{"compound": "Zn6TeS5", "space_group": "P31m", "method": "PBE0", "calculated minimum direct band gap [eV]": 3.590}
{"compound": "ZnSnPb₅Se₇", "space_group": "#160", "method": "HSE06", "calculated minimum direct band gap [eV]": 0.882}
{"compound": "PtTi₃S₈", "space_group": "#164", "system": "in the unit cell of Hf₃PtS₈", "method": "HSE06+D3(BJ)", "calculated minimum direct band gap [eV]": 1.135}
{"compound": "KSbI4", "space_group": "C2/m", "system": "-0.75% biaxial strain in the (100) plane", "method": "GLLB-SC", "calculated minimum direct band gap [eV]": 2.785}
{"compound": "SnPbSb₂O₈", "space_group": "#12", "method": "rSCAN", "calculated minimum direct band gap [eV]": 2.264}
{"compound": "Zn₄Cd₃SSe₆", "space_group": "#8", "system": "uniaxial [010] strain of +1.5%", "method": "r²SCAN", "calculated minimum direct band gap [eV]": 1.420}
{"compound": "pyrite-type SnO2", "space_group": "Pa-3", "method": "QSGW", "calculated minimum direct band gap [eV]": 3.638, "experimental value": "SnO2 (rutile, P42/mnm): band gap = 3.59 eV"}
{"compound": "AlHg₂CuTe₄", "space_group": "#31", "system": "-3% strain along [100], no Poisson relaxation", "method": "evGW@r2SCAN", "calculated minimum direct band gap [eV]": 0.654, "median of the energy distribution of optical transitions [eV]": 3.913}
{"compound": "MgCaPH", "space_group": "#166", "system": "(0001)-plane biaxial strain: -1%", "method": "DD-PBE0", "calculated minimum direct band gap [eV]": 3.159}
{"compound": "Cs3RbNa2BiAs", "space_group": "P3m1", "method": "sX-LDA", "calculated minimum direct band gap [eV]": 0.204}
{"compound": "PbRb₂Te₂", "space_group": "#72", "system": "(001)-plane biaxial strain: +0.75%", "method": "ωB97X", "calculated minimum direct band gap [eV]": 5.493}
{"compound": "ZnBe₄S₅", "space_group": "#119", "method": "SCAN0", "calculated minimum direct band gap [eV]": 5.047}
{"compound": "KBa2BiO5", "space_group": "Immm", "method": "HSE06", "calculated minimum direct band gap [eV]": 3.114}
{"compound": "PbZrMg₂O₆", "space_group": "#146", "system": "(0001) biaxial strain, ε∥ = +3%, ε⊥ = 0", "method": "HSE06", "calculated minimum direct band gap [eV]": 3.797, "directional harmonic mean hole mass ⟨1/mh*⟩⁻¹ [m_e]": 2.246, "energy relative to the unstrained structure [meV atom⁻¹]": 23.84, "average in-plane stress (tensile positive) [GPa]": 10.64}
{"compound": "Cd₄SSe₂Te", "space_group": "#115", "system": "uniaxial [001] strain of -1%", "method": "HSE06", "calculated minimum direct band gap [eV]": 1.383, "energy relative to the unstrained structure [meV atom⁻¹]": 0.785, "uniaxial tensile stress (negative in compression) [GPa]": -0.262}
{"compound": "LiS", "space_group": "P63/mmc", "system": "+4.5% biaxial strain in the (0001) plane, other dimensions held", "method": "r²SCAN", "calculated minimum direct band gap [eV]": 1.740}
{"compound": "VRb₂SeCl₅", "space_group": "#107", "system": "in the unit cell of Rb₂NbSeCl₅", "method": "LDA", "calculated minimum direct band gap [eV]": 0.642}
{"compound": "SbSe₂", "space_group": "#12", "system": "(001)-plane biaxial strain: +3%", "method": "r2SCAN50", "calculated minimum direct band gap [eV]": 3.545}
{"compound": "Sn5SSe3Te", "space_group": "I4mm", "system": "+2% uniaxial strain along [001], other dimensions held", "method": "HSE03", "calculated minimum direct band gap [eV]": 0.282}
{"compound": "SrTa2O6", "space_group": "C2/m", "system": "+1.5% biaxial strain in the (100) plane", "method": "HSE06", "calculated minimum direct band gap [eV]": 5.679, "directional harmonic mean hole mass ⟨1/mh*⟩⁻¹ [m_e]": 1.273, "energy relative to the unstrained structure [meV atom⁻¹]": 3.786, "average in-plane stress (tensile positive) [GPa]": 2.897, "experimental value": "unstrained SrTa2O6 (orthorhombic, Pnma): band gap = 4.4 eV"}
{"compound": "rock-salt YN", "system": "uniaxial [001] strain of +1.5%", "method": "HSE06", "calculated minimum direct band gap [eV]": 1.532, "energy relative to the unstrained structure [meV atom⁻¹]": 2.848, "uniaxial tensile stress (negative in compression) [GPa]": 4.071, "experimental value": "unstrained YN (Fm-3m): smallest direct gap = 1.45 eV (powder, optical absorption edge)"}
{"compound": "W₂SSe₃", "space_group": "#156", "method": "HSE06+D3(BJ)", "calculated minimum direct band gap [eV]": 1.669}
{"compound": "HgZnCuBSe₄", "space_group": "#82", "system": "uniaxial [100] strain of -0.5%", "method": "mBEEF", "calculated minimum direct band gap [eV]": 0.627}
{"compound": "C₈H₅IN₄", "space_group": "#2", "system": "pressure: 3 GPa", "method": "HSE06+D3(BJ)", "calculated minimum direct band gap [eV]": 3.373}